DFT results

Hf3ZrCN3 (I4mm) was studied in DFT (r2SCAN), where its atomic volume equals 11.9 Å^3/atom. Within DFT (LDA), NaKPdC2 (P3m1) is found to have an atomic volume of 20.0 Å^3/atom. Nb₆AlGa (No. 200) was studied in hybrid DFT (HSE06), where its atomic volume equals 17.1 Å^3/atom. MgNiPtZn (No. 216) was studied in DFT-PBEsol, where its atomic volume equals 13.5 Å^3/atom. KN₃ (No. 123) was studied in SCAN, where its atomic volume equals 16.9 Å^3/atom. As measured, KN3 (I4/mcm) has a volume of 16.62 Å³/atom (diffraction). SrCaAl4Pt2Pb2 (Amm2) was studied in DFT (LDA), where its atomic volume equals 21.4 Å^3/atom. Within N12, Ga₅P₃Sb₂ (No. 160) (under uniaxial strain of +1.6% in the [112̄0] direction) is found to have an atomic volume of 23.3 Å^3/atom. Within PBE0+SOC, Sc₂Se₃ (No. 62) ((001) biaxial strain, ε = +3%) is found to have an atomic volume of 21.8 Å^3/atom. Within PET-OMat-S (machine-learned potential), Li₂YBiTe₄ (No. 10) is found to have an atomic volume of 29.5 Å^3/atom. RuNO2F6 (Cmmm) was studied in optPBE-vdW, where its atomic volume equals 13.3 Å^3/atom. Within MACE-MPA-0+D3(BJ) (machine-learned potential), CF5NS2 (P-1) (at 1 GPa) is found to have an atomic volume of 13.8 Å^3/atom. Measurements on CF5NS2 (P-1) at ambient pressure find a volume of 15.72 Å³/atom (diffraction). Within r²SCAN+D3(BJ), ZrIBr₂ (No. 40) is found to have an atomic volume of 33.8 Å^3/atom. rutile WO₂ (No. 136) was studied in DFT (r2SCAN), where its atomic volume equals 11.0 Å^3/atom. When WO2 (P21/c) is measured, the volume is 11.09 Å³/atom (diffraction). In₃AlAsSb₃ (No. 6) was studied in r²SCAN+D3(BJ)-ATM, where its atomic volume equals 31.6 Å^3/atom. PtPdCuSn (I-4m2) was studied in DFT (r2SCAN), where its atomic volume equals 15.4 Å^3/atom. Within DFT (r2SCAN), Mn₂Fe₄Al₅Sn (No. 44) is found to have an atomic volume of 16.0 Å^3/atom.